Computed values

[r²SCAN+rVV10] BaSnS2 (Pmn2_1, #31): volume = 28.5 Å³ per atom; vs measured: BaSnS2 (P21/c): volume 28.57 Å³/atom (diffraction)
[r2SCAN] Rb2Pd3PtO6 (R-3m): formation energy per atom = -0.93 eV/atom
[HSE06] CsAuS (Cmcm): calculated Eg^dir = 2.92 eV, ρ = 5.68 g/cc, E_hull (compound itself excluded from the hull) = 14 meV per atom
[r2SCAN] Rb2PbSb4Te8 (P2/m, #10): high-frequency relative permittivity = 15.92
[r2SCAN] TbMn2Si2 (I4/mmm, #139) (remark: 4f moments left out): net magnetization = 0.00 μ_B/atom; vs measured: saturation moment per atom 1.12 μB (ThCr2Si2 type, powder, 4.2 K, at 20 kOe, Faraday method)
[r2SCAN] Ga2GeP2 (Imm2, #44): volume = 20.8 Å³ per atom
[PBEsol, for the best-conducting or the mean polarisation] RbZr3C2O2 (P3m1, #156), wavelength: 633, thickness: 10: ħω_p of the lowest plasmon (most conductive polarisation or polarisation average) = 1.25 eV, photon energy at which the imaginary part of the interband dielectric function reaches 1 (highest-conductivity polarization or polarization average) = 1.34 eV
[r2SCAN] Na4ZrTi4O12 (P-3, #147): net magnetization = 0.00 μ_B/atom